RPBE gives tetragonal titanium niobium nitride (TiNbN2) in P4/mmm (lattice fixed to that of ZrNbN2) a D(E) averaged from about 0.2 eV below to about 0.2 eV above EF of 0.587 states/eV per atom.

GGA-PBE gives Al2TaNbO8 in Cm an electron band mass of 1.48 m_e.

rev-vdW-DF2 predicts that trigonal CuGe2SnO5 in P3m1 (+1.5% uniaxial deformation along [1-100]) has a D(E) averaged from about 0.2 eV below to about 0.2 eV above EF of 0.264 states/eV per atom, an E(ε) − E(0) of 1.168 meV per atom and a σ (uniaxial, tension positive) of 1.658 GPa.

GGA-PBE gives GaAlP2 in P3m1 (at 1 GPa) a V/N of 20.9 Å^3/atom.

r²SCAN gives a sheet of CoBrCl a maximum site-projected spin moment of 2.619 μ_B.

r²SCAN gives L10 NiFe a V/N of 11.1 Å^3/atom. When it is measured, the volume is 11.49 Å³/atom (diffraction).

TPSS predicts that Cs2InCoF6 in Fm-3m has a D(E) averaged from about 0.2 eV below to about 0.2 eV above EF of 0.890 states/eV per atom, a spin polarization ratio near the Fermi energy of -94.20 % and a maximum site-projected spin moment of 2.481 μ_B.

GGA-PBEsol gives monoclinic PtNiGeSi in P2_1/m a formation energy per atom of -0.55 eV atom⁻¹.

r²SCAN gives tetragonal niobium zirconium nitride (NbZrN2) in P4/mmm (remark: doubtful: the k-mesh, or the interpolation on it, may be too coarse) a D(E) averaged from about 0.2 eV below to about 0.2 eV above EF of 0.447 states/eV per atom and a Fermi velocity averaged over the Fermi surface of 8.160 10⁵ m/s.

rigid-ion Morse (force field) gives orthorhombic magnesium zinc oxide (MgZn3O4) in Amm2 (-1% uniaxial deformation along [100]) an E(ε) − E(0) of 0.371 meV per atom and a σ (uniaxial, tension positive) of -0.978 GPa.

r²SCAN predicts that tetragonal scandium niobium carbide (ScNbC2) in P4/mmm has a D(E) averaged from about 0.2 eV below to about 0.2 eV above EF of 0.159 states/eV per atom and a Fermi velocity averaged over the Fermi surface of 5.066 10⁵ m/s.

r2SCAN+D3(BJ)-ATM predicts that hexagonal ZnGeN2 in P-6m2 has a D(E) averaged from about 0.2 eV below to about 0.2 eV above EF of 0.343 states/eV per atom and a Fermi velocity averaged over the Fermi surface of 3.519 10⁵ m/s.

GGA-PBE predicts that orthorhombic intermetallic NbMo in Imma (lattice fixed to that of WMo) has a D(E) averaged from about 0.2 eV below to about 0.2 eV above EF of 0.577 states/eV per atom, a Fermi velocity averaged over the Fermi surface of 7.340 10⁵ m/s, a free-carrier plasma energy averaged over all directions of 7.780 eV and a direction-averaged ρλ of 6.876 10⁻¹⁶ Ω m².

DFT-LDA gives SiC in Ama2 a V/N of 10.8 Å^3/atom. Measurements on SiC (24-layer polytype, R3m) find a volume of 10.37 Å³/atom (diffraction).

WC predicts that a two-dimensional structure of gallium telluride (GaTe) has a VBM depth below vacuum of 5.34 eV.

rigid-ion Morse (force field) gives tetragonal rutile SnO2 (uniaxial [001] strain of -3%, laterally clamped) an E(ε) − E(0) of 14.94 meV per atom and a σ (uniaxial, tension positive) of -13.69 GPa.

vdW-DF predicts that CoNi2Cu2 in R3m has a D(E) averaged from about 0.2 eV below to about 0.2 eV above EF of 0.942 states/eV per atom, a spin polarization ratio near the Fermi energy of -53.47 % and a maximum site-projected spin moment of 1.548 μ_B.

GGA-PBE gives tetragonal barium strontium titanium oxide (BaSrTi2O6) in P4/mmm ((100) in-plane biaxial strain of +1.5%) a calculated band gap Eg of 1.78 eV. In the lab, Ba0.5Sr0.5TiO3 (alloy, Pm-3m) shows an optical gap of 3.96 eV (film).

r²SCAN gives hexagonal GdCu5 ((0001) in-plane biaxial strain of +2%) (remark: doubtful) a V/N of 15.0 Å^3/atom. As measured, unstrained GdCu5 (P6/mmm) has a volume of 15.02 Å³/atom (diffraction).

PBE+U predicts that hexagonal europium palladium boride (Eu3Pd13B2) in P6/mmm has a V/N of 17.6 Å^3/atom.

DFT-LDA gives Ba3W2O9 in R-3c (+0.75% shear strain between [1-100] and [0001]) a direction-averaged hole mass mh (harmonic mean) of 3.362 m_e, an E(ε) − E(0) of 0.047 meV per atom and a tangential stress of 0.156 GPa.

PBE+D3(BJ) predicts that rhombohedral lithium indium oxide (LiInO2) in R-3m (uniaxial [0001] strain of +1.5%, laterally clamped) (remark: without LO-TO splitting) has a highest phonon wavenumber at q = 0 (without LO–TO splitting) of 474 cm-1.

GGA-PBE gives InCrO3 in Pna21 (+1.6% biaxial strain in the (100) plane) a calculated band gap Eg of 0.55 eV.

rev-vdW-DF2 predicts that γ-GeTe in Pnma has a formation energy per atom of -0.10 eV atom⁻¹. In the lab, GeTe (R3m) shows a formation enthalpy of -49.6 kJ/mol (at 298 K).